Simulation summary

Cu₄AlInS₆ (space group Cm, No. 8) | DFT-HSE06 | mean atomic volume: 19.2 Å3/atom
TiNAt (space group Pmmn, No. 59) | HSE06+D3(BJ) | mean atomic volume: 20.4 Å3/atom
Bi2WO6 (space group C2/m) | PET-OMAD-S (machine-learned potential) | mean atomic volume: 13.8 Å3/atom [measured: volume 14.40 Å³/atom (diffraction)]
BaAl2O4 (space group P6322), -2.4% biaxial strain in the (0001) plane | DFT-HSE06 | mean atomic volume: 14.4 Å3/atom [measured: unstrained BaAl2O4 (P6322): volume 14.88 Å³/atom (diffraction)]
MgY2 (space group I4/mmm) | DFT (LDA) | mean atomic volume: 27.0 Å3/atom
Fe₈Ag (space group I4/mmm, No. 139), biaxially strained by -2.4% in the (001) plane | PET-OMat-S (machine-learned potential) | mean atomic volume: 12.2 Å3/atom
Ruddlesden-Popper Ba2ZrO4 (space group I4/mmm), +2% uniaxial strain along [001] | DFT-HSE06 | mean atomic volume: 17.0 Å3/atom [measured: unstrained Ba2ZrO4 (I4/mmm): volume 17.16 Å³/atom (diffraction)]
Ca₂FeBiO₆ (space group C2/m, No. 12) | DFT-r2SCAN (remark: not the ground state) | mean atomic volume: 12.6 Å3/atom
Zr₂W₂N₃ (space group C2/m, No. 12), +1.6% [100] uniaxial strain | DFT-HSE06 | mean atomic volume: 12.3 Å3/atom
LiNbO3-type magnesium titanate (space group R3c, No. 161), biaxially strained by -2% in the (0001) plane | DFT-r2SCAN | mean atomic volume: 9.9 Å3/atom [measured: unstrained MgTiO3 (R-3): volume 10.26 Å³/atom (diffraction)]
CdHfSiO₅ (space group C2/c, No. 15) | MACE-MPA-0 (machine-learned potential) | mean atomic volume: 13.5 Å3/atom
CaTiBr₅ (space group C2/c, No. 15) | r²SCAN+D3(BJ) | mean atomic volume: 30.4 Å3/atom
Fe₄IrGa₅ (space group P4/mmm, No. 123) | DFT-PBEsol | mean atomic volume: 12.1 Å3/atom
W₂Ir₄CuNi (space group P4/nmm, No. 129), biaxially strained by +1.5% in the (001) plane | DFT-PBEsol | mean atomic volume: 13.9 Å3/atom
InAlS₂Se (space group Cmc2₁, No. 36), biaxially strained by +1.5% in the (010) plane | r²SCAN+D3(BJ) | mean atomic volume: 23.7 Å3/atom
TiCl2 (space group Fmm2), +1% biaxial strain in the (010) plane | r²SCAN+rVV10 | mean atomic volume: 19.6 Å3/atom
CoZn₆Pd (space group P4/mmm, No. 123), 5 GPa | DFT-r2SCAN | mean atomic volume: 12.8 Å3/atom
Sn4S3Te (space group Amm2), +0.8% biaxial strain in the (100) plane | optB88-vdW | mean atomic volume: 27.6 Å3/atom
Ca₃CdS₄ (space group Pmmm, No. 47) | DFT-r2SCAN | mean atomic volume: 22.5 Å3/atom
PtPd₂In (space group P4/mmm, No. 123) | DFT (LDA) | mean atomic volume: 15.3 Å3/atom
ZnMoN₂ (space group P3m1, No. 156) | DFT-PBEsol | mean atomic volume: 9.8 Å3/atom
Zn₂InSb₂ (space group I4/mmm, No. 139) | DFT-PBEsol | mean atomic volume: 23.7 Å3/atom
InAlSe₂ (space group I4̄2d, No. 122), 0.5 GPa | DFT-r2SCAN | mean atomic volume: 27.4 Å3/atom
antimony trisulfide (Sb₂S₃) (space group R3̄c, No. 167) | MACE-MPA-0 (machine-learned potential) | mean atomic volume: 28.5 Å3/atom [measured: Sb2S3 (Pnma): volume 24.36 Å³/atom (diffraction)]